With r2SCAN+SOC, we obtain for ordered Ga0.5Al0.5Sb (C222, orthorhombic) a density of electronic states g(E) within roughly 0.4 eV on either side of the Fermi level of 0.345 states/eV per atom.

Calculations on a neutral Cu-on-Ni antisite in HfNiCuIn (P-3m1, trigonal) (32-atom host supercell) with r2SCAN+rVV10 yield a density of electronic states g(E) within roughly 0.4 eV on either side of the Fermi level of 0.463 states/eV per atom.

With LDA, we obtain for a F substitutional on O in cupric oxide (P42/mmc, tetragonal) (5% F-doped) a density of electronic states g(E) within roughly 0.4 eV on either side of the Fermi level of 0.578 states/eV per atom.

With LDA, we obtain for ordered Hf0.5Ti0.5Ag (Cmm2, orthorhombic) a density of electronic states g(E) within roughly 0.4 eV on either side of the Fermi level of 0.546 states/eV per atom.

With rVV10, we obtain for a neutral Te vacancy (site 3 of 5) in Hf3Sn2Se5Te5 (P1, triclinic) (30-atom host supercell) a density of electronic states g(E) within roughly 0.4 eV on either side of the Fermi level of 0.282 states/eV per atom.

Calculations on a neutral Ca vacancy (11-fold site) in Ca4Ni3Bi8 (P-4m2) (30-atom cell) with HSE06 yield a density of electronic states g(E) within roughly 0.4 eV on either side of the Fermi level of 0.461 states/eV per atom.

With GGA-PBEsol, we obtain for HfSc17Ge6N6 (Amm2, orthorhombic) a density of electronic states g(E) within roughly 0.4 eV on either side of the Fermi level of 0.672 states/eV per atom.

With r²SCAN, we obtain for Co substituting for Pt (site 5 of 5) in Pt7Cu5 (Pmm2) (7.14% Co) a density of electronic states g(E) within roughly 0.4 eV on either side of the Fermi level of 0.638 states/eV per atom, a spin polarization near EF of -8.92 %, a net magnetic moment of the simulation cell (spin only) of 2.76 μ_B and a maximum site-projected spin moment of 2.236 μ_B.

With BEEF-vdW, we obtain for FeCo2Ga (Fm-3m) (remark: doubtful: the average over energy may be far from the value at the Fermi level itself, and can even change the other way) a density of electronic states g(E) within roughly 0.4 eV on either side of the Fermi level of 0.420 states/eV per atom and a spin polarization near EF of -1.75 %.

Calculations on a neutral Nb vacancy in NbV2 (Fd-3m, cubic) (24-atom host supercell) with r²SCAN (remark: doubtful: the average over energy may be far from the value at the Fermi level itself, and can even change the other way) yield a density of electronic states g(E) within roughly 0.4 eV on either side of the Fermi level of 1.242 states/eV per atom.

Calculations on a Na substitutional on K in potassium hexafluorotechnetate(IV) (P-3, trigonal) (1 out of 6) with GGA-PBEsol (remark: doubtful: the average over energy may be far from the value at the Fermi level itself, and can even change the other way) yield a density of electronic states g(E) within roughly 0.4 eV on either side of the Fermi level of 0.919 states/eV per atom.

Calculations on a neutral Ta-on-Nb antisite in ordered Ta1.6Nb0.4C (P-1, triclinic) (30-atom host supercell) with GGA-PBEsol yield a density of electronic states g(E) within roughly 0.4 eV on either side of the Fermi level of 0.314 states/eV per atom.

Calculations on Zr3NbN4 (R-3m, rhombohedral) with r2SCAN+SOC yield a density of electronic states g(E) within roughly 0.4 eV on either side of the Fermi level of 0.363 states/eV per atom.

Calculations on a neutral Zr vacancy in HfZrPtTe6 (P3m1) (36-atom cell) with MS0 yield a density of electronic states g(E) within roughly 0.4 eV on either side of the Fermi level of 0.352 states/eV per atom.

With r2SCAN-L, we obtain for a vanadium substitutional on Ta in tantalum disulfide (R-3m, rhombohedral) (1 out of 8) a density of electronic states g(E) within roughly 0.4 eV on either side of the Fermi level of 0.466 states/eV per atom, a spin polarization near EF of 15.95 % and a maximum site-projected spin moment of 1.837 μ_B.

With HSE06, we obtain for AgSO4 (I-4) a density of electronic states g(E) within roughly 0.4 eV on either side of the Fermi level of 0.359 states/eV per atom.

With r²SCAN, we obtain for a neutral O vacancy (next to 1 Bi and 2 Cu) in Cu2Bi5O12 (C2/m, monoclinic) (38-atom host supercell) a density of electronic states g(E) within roughly 0.4 eV on either side of the Fermi level of 0.156 states/eV per atom, a spin polarization near EF of -21.60 %, a net magnetic moment of the simulation cell (spin only) of 4 μ_B and a maximum site-projected spin moment of 0.979 μ_B.

Calculations on Zn substituting for Ga (site 2 of 3) in Y2IrPd3Ga4 (P-4m2) (1 in 12) with BLYP yield a density of electronic states g(E) within roughly 0.4 eV on either side of the Fermi level of 0.559 states/eV per atom.

With HSE06, we obtain for a Sc substitutional on Ca in SrCaGaSi (Amm2, orthorhombic) (1 out of 7) a density of electronic states g(E) within roughly 0.4 eV on either side of the Fermi level of 0.276 states/eV per atom.

Calculations on a Co substitutional on Rh (site 2 of 2) in NbRh (P2/m, monoclinic) (1 out of 12) with GGA-PBEsol yield a density of electronic states g(E) within roughly 0.4 eV on either side of the Fermi level of 0.961 states/eV per atom.

Calculations on a neutral W-on-Ta antisite in TaW2Mo4 (I4mm) (35-atom cell) with rev-vdW-DF2 yield a density of electronic states g(E) within roughly 0.4 eV on either side of the Fermi level of 0.502 states/eV per atom.

Calculations on spinel Mg2VO4 with PBEsol+U yield a density of electronic states g(E) within roughly 0.4 eV on either side of the Fermi level of 0.350 states/eV per atom, a spin polarization near EF of 100 % and a maximum site-projected spin moment of 1.113 μ_B.

With GGA-PBEsol, we obtain for MgV2O4 (R3m, rhombohedral) a density of electronic states g(E) within roughly 0.4 eV on either side of the Fermi level of 0.541 states/eV per atom, a spin polarization near EF of 81.04 % and a maximum site-projected spin moment of 1.577 μ_B. As measured, MgV2O4 (tetragonally distorted spinel, I-4m2) has an ordered moment of 0.47 μB (for V, neutron diffraction).

With HSE06, we obtain for Mo substituting for Rh in L12 TaRh3 (Pm-3m) (1 in 24) a density of electronic states g(E) within roughly 0.4 eV on either side of the Fermi level of 0.392 states/eV per atom.